When Rb5Au2Bi in I4/mcm is calculated with r²SCAN, the magnetization M is 0.00 μB per atom. When monoclinic Zr₃AsTe₃ in P2₁/m is calculated with r²SCAN, the magnetization M is 0.00 μB per atom. We ran r²SCAN on hexagonal CuTi₅Sb₃ in P6₃/mcm and found that its magnetization M is 0.00 μB per atom. We ran r2SCAN+rVV10 on MgAl2SiN4 in I-42m and found that its magnetization M is 0.00 μB per atom. When half-Heusler MnNiSb in F-43m is calculated with r²SCAN, the magnetization M is 1.35 μB per atom. In the lab, it shows a saturation moment per atom of 1.317 μB (half-Heusler, MgAgAs-type C1b, single crystal, 2 K, SQUID-VSM magnetometry). When monoclinic Mn₃KO₆ in C2/c is calculated with r2SCAN+U (remark: the magnetic order is undecided), the magnetization M is 1.00 μB per atom. We ran r²SCAN on cubic AlTiFe₂ in Fm3̄m and found that its magnetization M is 0.29 μB per atom. In the lab, AlTiFe2 (phase not stated) shows a saturation moment per atom of 0.0275 μB (4.2 K). We ran r²SCAN on hexagonal ZnPdLu in P6̄2m and found that its magnetization M is 0.00 μB per atom. When orthorhombic potassium ferrate in Pnma is calculated with r2SCANh, the magnetization M is 0.00 μB per atom. When cubic cadmium selenate in F4̄3m is calculated with r²SCAN, the magnetization M is 0.00 μB per atom. We ran r²SCAN on trigonal ZnMg₂O₃ in P3̄m1 and found that its magnetization M is 0.00 μB per atom. When RhSbAs in P21/c is calculated with r2SCANh, the magnetization M is 0.00 μB per atom. We ran HSE on argutite (germanium dioxide) and found that its magnetization M is 0.00 μB per atom. We ran r²SCAN on cubic Mg₃SrH₈ in Pm3̄m and found that its magnetization M is 0.00 μB per atom. When rhombohedral Ge₃Te₄ in R3̄m is calculated with rev-vdW-DF2, the magnetization M is 0.00 μB per atom. We ran r²SCAN on tetragonal PZT 50/50 in I4mm and found that its magnetization M is 0.00 μB per atom.